DFT results

In the lab, SnSe2 (P-3m1) shows a volume of 25.74 Å³/atom (diffraction). PBEsol gives SnSe$_2$ (tin diselenide) [I$\bar{4}$2d] a volume of 30.1 A^3/atom.